Simulation summary

TlReO4 in I41/a / G0W0 from r2SCAN (with r2SCAN's spin-orbit coupling added) / computed direct bandgap E_g,dir (G0W0 with SOC) 5.04 eV / lowest direct bandgap relative to the fundamental bandgap (one-shot GW with spin-orbit interaction) 0.06 eV
monazite-type lanthanum vanadate / r2SCAN meta-GGA / ΔH_f -3.28 eV/atom
Al5Pt4Si3 in P-42m, #111 / GGA-PBEsol / ΔH_f -0.78 eV/atom
WS2 in R-3m / DD-r2SCANH with spin-orbit coupling / excess of the smallest direct bandgap over the fundamental bandgap at the DD-r2SCANH level 0.38 eV
AsPd in P63/mmc, #194 / GGA-PBEsol / volume per atom 17.1 Å³/atom
Cs2O3Po in P63, #173 / r2SCAN meta-GGA / volume per atom 27.1 Å³/atom
Ba2ClN in R-3m, #166 / r2SCAN+rVV10 / computed Kane energy parameter of the lowest vertical band-to-band transition 0.01 eV
ordered LiI0.4Br0.6 in I4/mmm, #139 / r2SCAN, of the electrons alone, at long wavelengths / index of refraction 1.850 / birefringence magnitude 0.022
Li4Ru in I4/m, #87 / r2SCAN meta-GGA / volumetric mass density 3.00 g/cc / atomisation energy per atom 2.18 eV/atom / DOS(E_F) 0.448 per eV per atom
AlLiS4 in P21/c, #14 / r2SCAN meta-GGA / computed direct band gap 2.09 eV
Br2Cl4Cs2CuGe in I4/mmm, #139 / r2SCAN+rVV10 / volume per atom 26.7 Å³/atom
ScNb2Ru3 in P-3m1 / r2SCAN meta-GGA / volumetric mass density 9.33 g/cc / atomisation energy per atom 6.43 eV/atom / DOS(E_F) 0.49 per eV per atom
IrScSi in Pnma, #62 / r2SCAN meta-GGA / total magnetic moment per atom 0.00 Bohr magnetons per atom
ClNbO4 in Cc, #9 / r2SCAN+rVV10 / ΔH_f -1.51 eV/atom
NaSbTe2 in R-3m, #166 / r2SCAN+rVV10 (remark: without LO-TO splitting) / highest phonon wavenumber at q = 0 (without LO–TO splitting) 168 cm-1
NaCl-type scandium monosulfide / r2SCAN meta-GGA / volume per atom 17.7 Å³/atom; vs expt.: volume = 17.23 Å³/atom (diffraction)
Ta2Mo2O11 in R-3m / r2SCAN+rVV10 / conduction-band density of states effective mass 1.418 m_0 / smallest principal value of the conduction-band effective mass tensor 0.68 m_0 / electron effective mass in the heaviest direction 1.87 m_0 / energy of the next band above the CBM at the same k-point, relative to the CBM 0.00 eV / density of states effective mass of holes m_dh 8.418 m_0 / hole effective mass in the lightest direction 2.442 m_0
SnP in I4mm / r2SCAN meta-GGA / total magnetic moment per atom 0.00 Bohr magnetons per atom
ClCsF3KSn in Pnma, #62 / r2SCAN with spin-orbit coupling / r2SCAN spin splitting at the valence band maximum 0.000 meV / Rashba parameter at the VBM (r2SCAN) 0.00 eV Å / CBM spin splitting (r2SCAN) 0.000 meV / r2SCAN Rashba coefficient α_R at the CBM 0.00 eV Å / valley splitting energy at the top of the valence band with the r2SCAN meta-GGA 0.000 meV
Cl2Se3Sn4 in P-3m1, #164 / r2SCAN+rVV10 / volume per atom 27.8 Å³/atom
Lu2BC2 in I4/mmm, wavelength: 633, thickness: 10 / PBE, for the best-conducting or the mean polarisation / lowest plasmon excitation energy (polarization-averaged or polarized along the best-conducting direction) 16.88 eV
CaGeMg3N4 in Cm, #8 / HSE06 hybrid DFT / computed direct band gap 2.37 eV / volumetric mass density 3.50 g/cc / decomposition energy (negative if stable) 48 meV atom⁻¹
InZrS3Cl in P21/m / r2SCAN meta-GGA / volumetric mass density 3.73 g/cc / decomposition energy (negative if stable) 45 meV atom⁻¹ / atomisation energy per atom 4.43 eV/atom
ilmenite-type TiSnO3 in R-3 / r2SCAN with independent particles and HSE06's gap / photovoltaic efficiency limit for an absorber thickness of 30 nm 1.6 %